| crystal | symmetry | case | method | result | experimental value |
|---|---|---|---|---|---|
| CaTiIr | P4/nmm | - | LDA | volume 20.7 Å³ per atom | - |
| CdGa$_2$O$_4$ | P$\bar{4}$2m | biaxially strained by +1.2% in the (001) plane | PBEsol+D3 | theoretical band gap 1.34 eV | unstrained CdGa2O4 (Fd-3m): band gap 3.5 eV (powder, diffuse reflectance) |
| SrCa$_2$Al | P4/mmm | - | HSE06 | bulk modulus 21 GPa | - |
| Zr$_3$CuZn$_2$ | P4mm | - | PBEsol+SOC | density of states within about 0.2 eV of the Fermi level 0.736 states/eV per atom | - |